Sr2Ag3In (Cm, #8) by r2SCAN (remark: without LO-TO splitting) → highest optical phonon frequency at Γ 141 cm-1
NaRhSe2 (R3m) by revTPSS → V/N 20.7 Å^3/atom
SrTaN2 (R-3m, #166), on the lattice of CaTaN2 by PET-OMat-S (machine-learned potential) → lowest zone-centre optic mode frequency (negative when imaginary) 135.6 cm-1
Zr2AuCd (P4mm, #99) by SevenNet-0 (machine-learned potential) → arithmetic mean of the Voigt and Reuss shear moduli 21.12 GPa, aggregate Young's modulus Y (VRH) 58.99 GPa, C11 103.8 GPa, C12 82.27 GPa, C13 89.90 GPa, C33 142.0 GPa
Sc5TiW2Zn4 (I4mm, #107) by PET-OMat-S (machine-learned potential) → E_f -0.12 eV/atom
HfMoS4 (C2/c, #15) by r2SCAN+rVV10 → density of states within about 0.4 eV of the Fermi energy 0.431 states/eV per atom
La3Au3BiSbPH3 (R3, #146) by HSEsol → polycrystalline transverse sound velocity 2.169 km s⁻¹, θD from the mean sound velocity 266.6 K
WCo3Al2 (P4/mmm), +1.5% biaxial strain in the (001) plane by r2SCAN → strain along the (001) plane normal -1.210 %
ScIn3BN5 (R3m, #160) by HSE06 → E_f -0.12 eV/atom
ScAg2Zn3 (P6/mmm, #191), on the lattice of ScPd2Zn3 by PBEsol → mean NN distance 2.609 Å, mean bond length between the Ag site and its 12 nearest neighbours 2.751 Å
Ca2Cu2PAs (P-6m2, #187) by r2SCAN → lattice parameter along the a axis 4.087 Å, unit-cell edge length c 7.918 Å, calculated density 4.540 g/cm³, mean NN distance 2.593 Å, minimum first-shell coordination distance d_min of P 2.359 Å, longest P–neighbour distance in the first coordination sphere 2.359 Å
Ca3Mg3N4 (C2, #5) by LDA → electron effective mass m* 0.17 m_0
AgAlS2 (P-4m2, #115), at 1.5 GPa by HSE06 → V/N 20.9 Å^3/atom [observed: AgAlS2 (P3m1) at ambient pressure: volume = 18.14 Å³/atom (diffraction)]
Sr2Ir2AlSi (P4mm, #99), -4.5% biaxial strain in the (001) plane by vdW-DF-cx (remark: doubtful: it relaxed to a cell whose proportions differ from the given one's by over 8%) → V/N 22.0 Å^3/atom
InHBrI (R3m, #160) by r2SCAN+D3(BJ) (remark: doubtful: it relaxed to a cell whose proportions differ from the given one's by over 8%) → E_f -0.30 eV/atom
Zr2Rh2AsP (P-4m2, #115) by optB88-vdW → mh* (harmonic average over directions) 0.358 m_0, arithmetic mean of the Voigt and Reuss shear moduli 54.93 GPa, aggregate Young's modulus Y (VRH) 147.1 GPa, C11 232.6 GPa, C12 99.40 GPa
CsKBi2O4 (C2, #5) by SevenNet-0 (machine-learned potential) (remark: without LO-TO splitting) → highest optical phonon frequency at Γ 543 cm-1
Ag2H6As2IBr (Pm) by r2SCAN+D4 → V/N 18.5 Å^3/atom
NbPO5 (P4/nmm), -0.8% biaxial strain in the (100) plane by WC → computed energy band gap 3.23 eV
BaSrAu2P2 (P-3m1), on the lattice of BaSrAg2P2 by PBEsol+D3(BJ) → computed energy band gap 0.00 eV
full-Heusler HfCo2Sn by HISS → computed energy band gap 0.00 eV
ZrPt2S2Te4 (P3m1, #156), +2.25% biaxial strain in the (0001) plane, other dimensions held by optB88-vdW → density of states within about 0.2 eV of the Fermi energy 0.472 states/eV per atom, elastic strain energy 11.22 meV atom⁻¹, ⟨σ∥⟩ (tension positive) 2.972 GPa
BaSrCaAs2 (Cmc21, #36) by PET-OMAD-S+D3(BJ) (machine-learned potential) (remark: doubtful: it relaxed to a cell whose proportions differ from the given one's by over 8%) → E_f -1.17 eV/atom
ScCu3Ga2O6 (P-3m1, #164) by r2SCAN (remark: doubtful) → lattice thermal conductivity at 300 K, averaged over x, y and z 16.41 W/m·K, 300 K lattice thermal conductivity (LTC) transverse to the c axis 13.17 W/m·K, isotopically pure lattice thermal conductivity κ_pure at 300 K, averaged over x, y and z 16.66 W/m·K